sarcopside-type Co3(PO4)2 (P21/c): calculated and measured properties

### Bulk modulus
| source | value | notes |
|---|---|---|
| r²SCAN+U | 104 GPa | calculated |
| experiment | 75 GPa | farringtonite-type monoclinic, 300 K, high-pressure powder XRD |

### Volume
| source | value | notes |
|---|---|---|
| r²SCAN+U | 11.19 Å³/atom | calculated |
| experiment | 11.17 Å³/atom | diffraction |
| experiment | 12.29 Å³/atom | diffraction |

### Density
| source | value | notes |
|---|---|---|
| r²SCAN+U | 4.18 g/cm³ | calculated |
| experiment | 3.8 g/cm³ | monoclinic |

### Curie-Weiss temperature
| source | value | notes |
|---|---|---|
| r²SCAN+U | -34 K | calculated |
| experiment | -20 K | magnetic susceptibility |